Computed values

Cu4GaNbO8 (I-4m2) was studied in r2SCAN meta-GGA, where its average volume per atom equals 11 Å³/atom.
Within SevenNet-0 (machine-learned potential), GaAl3Se6 (Cm) (remark: without LO-TO splitting) is found to have a maximum zone-center phonon frequency (no LO-TO splitting) of 369 cm⁻¹.
Within PET-OMat-S (machine-learned potential), SnGeSeTe (R3m) ((11-20)-plane biaxial strain: -0.5%) is found to have an average volume per atom of 28 Å³/atom.
Sn2S2SeTe (P3m1) was studied in PBE+D3(BJ), where its unit cell dimension a equals 3.790 Å, its length of lattice vector c equals 12.15 Å, its crystal density equals 5.580 g/cc, its average nearest-neighbour interatomic distance equals 2.704 Å, its shortest center-to-vertex distance in the S coordination polyhedron equals 2.619 Å and its longest S bond length in the first coordination shell equals 2.628 Å.
Within MACE-MPA-0 (machine-learned potential), Ca2H3NO6 (P-62m) is found to have a min. optical phonon freq. at Γ (imag. as negative) of 39.60 cm⁻¹.
CuAu-ordered GaSb0.5As0.5 (P-4m2) ((110)-plane biaxial strain: +1.6%) was studied in AM05 (remark: without LO-TO splitting), where its maximum zone-center phonon frequency (no LO-TO splitting) equals 233 cm⁻¹.
θ-tantalum nitride (P-6m2) ((0001)-plane biaxial strain: -2.4%) was studied in GGA-PBEsol, where its total DOS at the Fermi energy equals 0.030 states/eV per atom, its strain energy E_s equals 33.48 meV/atom and its average in-plane stress (tensile positive) equals -21.90 GPa.
Within MACE-MPA-0 (machine-learned potential), ZnGa2GeO6 (P-6m2) (remark: without LO-TO splitting) is found to have a maximum zone-center phonon frequency (no LO-TO splitting) of 713 cm⁻¹.
Within GGA-PBE, Ca2OsH6 (Fm-3m) is found to have a ν (Hill average) of 0.218, a polycrystalline longitudinal sound velocity of 4.867 km s⁻¹, a polycrystalline shear wave velocity of 2.924 km s⁻¹ and a Debye temperature (elastic) of 438.7 K.
Ag2GaBSi2 (P-6m2) was studied in PET-OMAD-S (machine-learned potential), where its average volume per atom equals 16 Å³/atom.
anatase TiO2 (I41/amd) (-1.5% uniaxial strain along [001]) was studied in PET-OMat-S (machine-learned potential), where its min. optical phonon freq. at Γ (imag. as negative) equals 94.06 cm⁻¹.
Within GGA-PBEsol, monoclinic silver carbonate ((100)-plane biaxial strain: +3%) is found to have a strain energy E_s of 7.541 meV/atom and an average in-plane stress (tensile positive) of 3.153 GPa.
TaSi3C4 (P3m1) was studied in GGA-PBEsol (remark: doubtful: it includes the strain energy of another functional's geometry), where its formation enthalpy equals -0.1 eV per atom.
Ta2WMoC4 (Amm2) (ε_biax = +3% in the (010) plane, all other strains zero) was studied in r2SCAN+SOC, where its electronic density of states near the Fermi level (within about 0.2 eV) equals 0.606 states/eV per atom.
Hf2ZrGeO8 (Pmm2) was studied in MACE-MPA-0 (machine-learned potential), where its average volume per atom equals 11 Å³/atom.
When LuTaO4 (phase not stated) is measured, the density is 9.75 g/cm³. LuTaO4 (P-4m2) was studied in GGA-PBE, where its crystal density equals 10.30 g/cc, its average nearest-neighbour interatomic distance equals 2.077 Å, its unit cell dimension a equals 3.564 Å and its avg. NN distance at the Lu site (4 neighbors) equals 2.137 Å.
HfCoGe2Si2 (R3m) (ε_biax = -3% in the (11-20) plane, all other strains zero) was studied in AM05, where its electronic density of states near the Fermi level (within about 0.2 eV) equals 0.252 states/eV per atom, its strain energy E_s equals 32.55 meV/atom and its average in-plane stress (tensile positive) equals -11.78 GPa.
PbSiGe2 (P3m1) was studied in MACE-MPA-0 (machine-learned potential), where its average volume per atom equals 27 Å³/atom.
YGaAl4N6 (Cm) was studied in GGA-PBE (remark: doubtful), where its orientationally averaged effective hole mass (harmonic average) equals 3.382 m_0.
Within HSE06 hybrid DFT, Ba2TiTaO6 (P4/mmm) is found to have a maximum spin magnetic moment on a single atom of 0.206 Bohr magnetons.
Within GGA-PBEsol, CrFeCoSi (F-43m) (at 20 GPa) is found to have an electronic density of states near the Fermi level (within about 0.2 eV) of 0.909 states/eV per atom, an average band velocity magnitude at E_F of 1.705 10⁵ m/s, a spin polarization ratio near the Fermi energy of -0.15 % and a maximum spin magnetic moment on a single atom of 2.021 Bohr magnetons.
ScInAlN3 (C2/m) was studied in PET-OMAD-S (machine-learned potential), where its formation enthalpy equals -1.0 eV per atom.
Within DFT-LDA, Ag3Cu3Sn2 (Pmm2) is found to have an electronic density of states near the Fermi level (within about 0.2 eV) of 0.257 states/eV per atom.
lithium iodate (P6_3) (+3% [0001] uniaxial strain) was studied in GGA-PBEsol, where its average Poisson strain equals -0.252 %.
Zr2Nb2WRe (C2/m) was studied in r2SCAN meta-GGA, where its electronic density of states near the Fermi level (within about 0.2 eV) equals 0.579 states/eV per atom.
As measured, unstrained CuInSe2 (I-42d) has a band gap of 1.04 eV (298 K). chalcopyrite CuInSe2 (I-42d) (+0.75% uniaxial strain along [110]) was studied in GGA-PBE, where its theoretical E_gap equals 0.0 eV.
Ca3SnTi2O9 (Cmmm) was studied in PBE+U, where its orientationally averaged effective hole mass (harmonic average) equals 1.150 m_0.
Sr2InNbO6 (Fm-3m) was studied in GGA-PBE (remark: doubtful), where its electron effective mass m* equals 2.55 m_0.
stannite-type silver zinc tin sulfide ((100)-plane biaxial strain: +2.4%) was studied in GGA-PBEsol, where its average volume per atom equals 22 Å³/atom.
Within vdW-DF-cx, RuCoAl2 (P4/mmm) (on the lattice of RuRhAl2) is found to have a theoretical E_gap of 0.0 eV.
TiNbAl6 (Cmmm) (-0.5% [100] uniaxial strain) was studied in GGA-PBE, where its electronic density of states near the Fermi level (within about 0.2 eV) equals 0.318 states/eV per atom, its strain energy E_s equals 0.330 meV/atom and its longitudinal stress in uniaxial tension (+) or compression (−) equals -1.425 GPa.
Experiment gives MgTiO3 (R-3) a bulk modulus of 161 GPa (single crystal, high-pressure single-crystal X-ray diffraction). Within rigid-ion Morse (force field), LiNbO3-type magnesium titanate (R3c) is found to have a bulk modulus of 195 GPa.